At the r²SCAN level, triclinic strontium lithium nitridoaluminate (LiSrAl3N4) [P-1] shows a formation energy from the elements of -1.35 eV/atom. At the B3LYP level, nine-layer rhombohedral barium ruthenate shows a formation energy from the elements of -2.00 eV/atom. At the r2SCAN+rVV10, corrected for spin-orbit coupling level, monoclinic BiCdO2Cl [P2_1/m] shows a formation energy from the elements of -1.35 eV/atom. According to LDA, alpha-beryllium hydride [Ibam] has a formation energy from the elements of -0.14 eV/atom. In experiments on BeH2 (phase not stated), the formation enthalpy is -0.0665 eV/atom (298.15 K). At the optB88-vdW level, tetragonal BiOCl [P4/nmm] shows a formation energy from the elements of -1.49 eV/atom. Measurements on it find a formation enthalpy of -366.9 kJ/mol (tetragonal, 298 K). At the PBE+D3 level, B11 TiAg shows a formation energy from the elements of -0.07 eV/atom. Experimentally, it has a formation enthalpy of -3.199 kJ/mol (powder, direct synthesis calorimetry). According to HSE06, α-bismuth tantalate has a formation energy from the elements of -2.26 eV/atom. At the PBE0 level, rhombohedral Sn4As3 [R-3m] shows a formation energy from the elements of -0.01 eV/atom. At the optB86b-vdW level, Nb4AlC3 MAX phase shows a formation energy from the elements of -0.64 eV/atom. According to OFR2, orthorhombic BeSiN2 [Pna21] has a formation energy from the elements of -1.28 eV/atom. According to MACE-MPA-0 (a learned potential that was trained on PBE), at its own relaxed structure and not DFT's, YAu2 [I4/mmm] has a formation energy from the elements of -0.86 eV/atom. When YAu2 (I4/mmm) is measured, the formation enthalpy is -253.8 kJ/mol (high-temperature direct synthesis calorimetry). At the HSE06 level, orthorhombic Ba3GeS5 [Pnma] shows a formation energy from the elements of -1.78 eV/atom.